At the LDA level, InBi (P4/mmm) shows an average DOS within approximately ±0.2 eV of the Fermi level of 0.519 states/eV per atom and a Fermi-surface average of vF of 9.994 10⁵ m/s.

According to r²SCAN, FeAsO4 (Cmcm) has a maximum local spin moment of 4.157 μ_B. Experimentally, FeAsO4 (P21/c) has an ordered moment of 4.01 μB (for Fe, 4.2 K, time-of-flight neutron powder diffraction).

At the GFN1-xTB (tight binding) level, SnSiGe2 (Cm) shows an average volume per atom of 25.3 Å3/atom.

According to r²SCAN+D3(BJ), Nb4S5Se3 (P3m1) (+3% (0001) biaxial strain) (remark: doubtful) has an average DOS within approximately ±0.4 eV of the Fermi level of 0.698 states/eV per atom.

At the r²SCAN level, Ga5AlSb6 (P3m1) (P = 1.5 GPa) shows a volume strain εV of -2.561 %.

According to PBE+U, LiFeRhO4 (Imma) has an average volume per atom of 11.0 Å3/atom.

According to r²SCAN, Na3LiNb4O12 (C2) (+0.75% (001) biaxial strain) has a cell parameter a of 5.596 Å, a lattice parameter b of 9.087 Å, a c-axis lattice parameter of 10.74 Å, a mass density of 3.888 g/cm³, a ⟨dNN⟩ of 1.976 Å and a shortest center-to-vertex distance in the O coordination polyhedron of 1.874 Å.

At the GGA-PBEsol level, Sn4S5Se3 (Cm) (-4.5% (100) biaxial strain) shows an average volume per atom of 23.1 Å3/atom.

At the GGA-PBEsol level, AgTaO3 (R-3c) (remark: without LO-TO splitting) shows a highest Γ-point phonon frequency of 904 1/cm.

At the LDA level, Hg5S4Se (Immm) shows a ΔHf of -0.17 eV atom⁻¹.

At the HSE level, Pb4SSe2Te (C2/m) (+1% [010] uniaxial strain) shows a calculated Eg^dir of 0.832 eV.

At the PET-OMat-S (machine-learned potential) level, GaBP2 (P3m1) (+0.5% (0001) biaxial strain) shows an average volume per atom of 16.2 Å3/atom.

At the GGA-PBE level, B2 PdMg shows an average volume per atom of 16.6 Å3/atom. Experiment gives it a volume of 15.19 Å³/atom (diffraction).

According to LDA, Pb2ZrTiO6 (R3m) has a calculated band-gap energy of 2.44 eV.

According to PET-OMat-S+D3(BJ) (machine-learned potential), Sc2Sb2S3Te3 (Cm) has an average volume per atom of 26.6 Å3/atom.

According to r²SCAN+rVV10, HfTiMo2Si8 (Pm) (remark: doubtful: it includes the strain energy of another functional's geometry) has a ΔHf of -0.33 eV atom⁻¹.

At the r²SCAN level, a sheet of GeSc2Te4 (remark: doubtful: this method may have relaxed the cell to another structure than the given one) shows an ionisation energy of 4.90 eV.

At the GGA-PBEsol level, CuO2 (Fd-3m) (+1% (001) biaxial strain) shows an average DOS within approximately ±0.4 eV of the Fermi level of 1.108 states/eV per atom and a maximum local spin moment of 0.000 μ_B.

According to r²SCAN, HfTi3Nb2N6 (P3m1) (P = 4 GPa) has an average volume per atom of 10.1 Å3/atom.

According to HSE06@PBE, InAlS3 (C2/m) has a calculated band-gap energy of 2.06 eV.

At the r²SCAN level, SrPt2BiP (I4mm) shows an average DOS within approximately ±0.2 eV of the Fermi level of 0.485 states/eV per atom.

At the LDA level, TiZrC2 (P4/mmm) shows a ΔHf of -0.88 eV atom⁻¹.

According to GGA-PBEsol, LaBN2 (P-1) (+1.5% biaxial strain in the (010) plane) has an average electron effective mass of 1.35 m_0.

According to GGA-PBE, SrCaMoWO8 (I-4) (+1% (001) biaxial strain) has an average volume per atom of 14.6 Å3/atom.